Calculated properties

With DFT (r2SCAN), we obtain for CdCoNiIn (space group F-43m) (remark: not the ground state; doubtful) a volume of 15.3 Å³/atom.

Calculations on Co2 Ta1 (space group Fd-3m, cubic) with SevenNet-0 (machine-learned potential) yield a volume of 12.7 Å³/atom. Experimentally, it has a volume of 12.59 Å³/atom (diffraction).